formula & space group & functional & remark & result & lab value \\
\hline
rhombohedral Sr4PtO6 & R-3c, No. 167 & r2SCAN meta-GGA & - & volume per atom 14.9 Å^3/atom & volume = 14.81 Å³/atom (diffraction) \\
orthorhombic TlCuHfS3(010) surface & Cmcm, No. 63 & r2SCAN meta-GGA & - & surface energy 0.18 J/m2 & - \\
rhombohedral Sc3SbTe2 & R-3m, No. 166 & r2SCAN+rVV10 & - & net magnetic moment μ 0.00 μB/atom & - \\
Nb4WSe10 & R3m & r2SCAN+rVV10 & the magnetic order is undecided & net magnetic moment μ 0.23 μB/atom & - \\